DFT results

We ran MACE-MPA-0 (machine-learned potential) on ordered Mg0.25Hg0.5Zn0.25Te [I-4] (on the lattice of CdHg2ZnTe4) and found that its incompressibility is 35 GPa.

When CSe2 [P42/mnm] is calculated with vdW-DF-cx, the incompressibility is 4 GPa.

We ran DFT-PBEsol on hafnium zirconium oxide (Hf2Zr2O) [P4/mmm] and found that its incompressibility is 143 GPa.

We ran DFT-PBEsol on NaPbLaBr6 [P3] and found that its incompressibility is 35 GPa.

We ran PET-MAD-S 1.6 (machine-learned potential) on zinc aluminum tin nitride (ZnAl2SnN4) [Pm] and found that its incompressibility is 176 GPa.

When yttrium scandium indium oxide (Y2ScInO6) [R-3] is calculated with SevenNet-l3i5+D3(BJ) (machine-learned potential), the incompressibility is 124 GPa.

When intermetallic YZnIn [P-6m2] is calculated with PET-MAD-S 1.6 (machine-learned potential), the incompressibility is 64 GPa.

When Al3As2P [P-3m1] is calculated with DFT-r2SCAN, the incompressibility is 97 GPa.

When alpha-P3N5 [C2/c] is calculated with DFT-PBEsol, the incompressibility is 139 GPa. When P3N5 (Imm2) is measured, the bulk modulus is 116 GPa (powder, synchrotron XRD in a diamond anvil cell to 32.6 GPa).

When strontium platinum oxide (SrPtO3) [Imma] is calculated with MACE-MPA-0 (machine-learned potential), the incompressibility is 137 GPa.

When titanium molybdenum nickel silicide (TiMoNiSi3) [Amm2] is calculated with MACE-MPA-0 (machine-learned potential), the incompressibility is 106 GPa.

When Xe [P63/mmc] (at 1.5 GPa) is calculated with r²SCAN+D3(BJ), the incompressibility is 12 GPa. Experiment gives Xe (fcc, Fm-3m) at ambient pressure a bulk modulus of 3.6 GPa (low temperature).

We ran DFT-r2SCAN on KO4Se [P-1] and found that its incompressibility is 19 GPa.

When intermetallic FeCo4Ni4 [I4/mmm] is calculated with EAM (force field), the incompressibility is 172 GPa.

When cadmium rhodium bromide (CdRhBr6) [R-3] is calculated with SevenNet-0 (machine-learned potential), the incompressibility is 18 GPa.

We ran DFT (LDA) on ordered Ba0.5Sr0.5LiP [P-3m1] and found that its incompressibility is 50 GPa.